Computed values

compound  symmetry  system  method  theoretical VBM–CBM gap [eV]  experiment
monoclinic InSe  C2/m  -  PBE+D3(BJ)  0.54  InSe (γ, R3m): band gap 1.29 eV
Bi2Sb2S3Se3  P1  -  DFT-r2SCAN  0.51  -
SrF2  -  (111) film, about 10 Å thick, with H for the outermost F  DFT-r2SCAN  4.90  -
ordered Ga0.2Al0.8As  R3m, rhombohedral  (11-20) face, 8.1 Å film  DFT-PBE  1.13  -
TiSnO4  Cmmm, orthorhombic  -  DFT-HSE06  3.20  -
α-quartz-type CO2  -  -  GLLB-SC  10.06  -
CaCl2-type CaBr2  Pnnm, orthorhombic  (001) face, 10.8 Å film  DFT-HSE06  5.51  -
baddeleyite-type TiO2  -  (001) face, 12.3 Å film  DFT-PBE  2.65  bulk TiO2 (tetragonal): band gap 3.05 eV
Li4AlGa3O8  C2, monoclinic  -  HSE06@PBE  5.12  -
RuIn3  P4_2/mnm, tetragonal  (001) face, 3.6 Å film  DFT-PBEsol  0.00  -
hcp Ag  -  -  MS2  0.00  Ag (Fm-3m): band gap 0 eV (a metal, no gap)
Cs2Se  Pnma, orthorhombic  (001) face, 10.7 Å film  HSE06@PBE  2.31  -
Pb3HfZrTiO9  Cm  -  r²SCANh  3.94  -
Sc3In2Ga3BAl3N12  P3  -  DFT-HSE06  2.85  -
Sr4Nb2TiPbO12  P4/mmm, tetragonal  -  DFT-PBEsol  0.00  -
SnSiO4  I41md  -  DFT (LDA)  2.36  -